First-principles data

Compound	Space group	Method	Result	lab value
FrFeTe2	Immm	HSE06	calculated lowest direct bandgap 1.67 eV; calculated SOC-corrected band gap 1.32 eV	-
C12H12ClNO3	P-1	r2SCAN+rVV10	calculated lowest direct bandgap 2.73 eV	-
Li4SeS	P4/mmm	HSE06	calculated lowest direct bandgap 3.98 eV; calculated SOC-corrected band gap 3.77 eV	-
AgGeO(AsO4)	C2/c	HSE06	calculated lowest direct bandgap 2.50 eV; calculated SOC-corrected band gap 2.30 eV	-
chalcopyrite CdSiP2	-	HSE06	calculated lowest direct bandgap 2.00 eV; calculated SOC-corrected band gap 2.00 eV	smallest direct gap 2.65 eV (298 K), band gap 2.1 eV (chalcopyrite, 300 K)
Ag9AlS6	P1	HSE06	calculated lowest direct bandgap 1.01 eV; calculated SOC-corrected band gap 0.96 eV	-
CsTlNbBr6	C2/c	r2SCAN+rVV10	calculated lowest direct bandgap 0.49 eV; calculated SOC-corrected band gap 0.38 eV	-
MgHg3Se4	I-42m	HSE06	calculated lowest direct bandgap 0.78 eV; calculated SOC-corrected band gap 0.66 eV; calculated SOC-corrected minimum direct gap 0.66 eV	-
K3AcU2Te6	C2/m	HSE06	calculated lowest direct bandgap 1.29 eV	-
CsCeZnTe3	Cmcm	HSE06	calculated lowest direct bandgap 2.32 eV	-
Bi2Se3	C2/m	HSE06	calculated lowest direct bandgap 1.37 eV; calculated SOC-corrected band gap 0.80 eV; calculated SOC-corrected minimum direct gap 0.81 eV	Bi2Se3 (quintuple-layer structure, R-3m): band gap 0.3 eV (ARPES); Bi2Se3 (trigonal layered, R-3m): band gap 0.2 eV (optical measurement)
Ca2BiZnO5	Cmc21	HSE06	calculated lowest direct bandgap 1.27 eV; calculated SOC-corrected band gap 0.90 eV	-
Ca2Al2Hf2O9	Pbcn	HSE06	calculated lowest direct bandgap 6.84 eV; calculated SOC-corrected band gap 6.84 eV; calculated SOC-corrected minimum direct gap 6.84 eV	-
C15H15Br2NO4	P-1	r2SCAN+rVV10	calculated lowest direct bandgap 3.29 eV	-
BaCaMn2Cl8	P-3	HSE06	calculated lowest direct bandgap 5.47 eV	-
Li3Mn4PaO12	Im-3	HSE06	calculated lowest direct bandgap 2.28 eV; calculated SOC-corrected band gap 2.12 eV	-
Sr2Ti6O11N2	Cm	r2SCAN	calculated lowest direct bandgap 2.65 eV	-
cubic Sr2Si	Fm-3m	HSE06	calculated lowest direct bandgap 0.77 eV; calculated SOC-corrected band gap 0.74 eV	-
stannite Cu2ZnGeTe4	-	HSE06	calculated lowest direct bandgap 0.53 eV; calculated SOC-corrected band gap 0.17 eV; calculated SOC-corrected minimum direct gap 0.29 eV	-
Li3Ba2US6	C2/m	HSE06	calculated lowest direct bandgap 2.81 eV	-
KTlO	C2/m	HSE06	calculated lowest direct bandgap 2.53 eV; calculated SOC-corrected band gap 1.84 eV; calculated SOC-corrected minimum direct gap 2.52 eV	-
Sr2PtO4	I41/acd	HSE06	calculated lowest direct bandgap 2.05 eV; calculated SOC-corrected band gap 1.89 eV; calculated SOC-corrected minimum direct gap 1.89 eV	-
Bi2CdSe4	C2/m	r2SCAN+rVV10	calculated lowest direct bandgap 1.38 eV; calculated SOC-corrected band gap 0.88 eV	-
RbGaH2AsO4F3	C2/c	HSE06	calculated lowest direct bandgap 6.69 eV; calculated SOC-corrected band gap 6.60 eV	-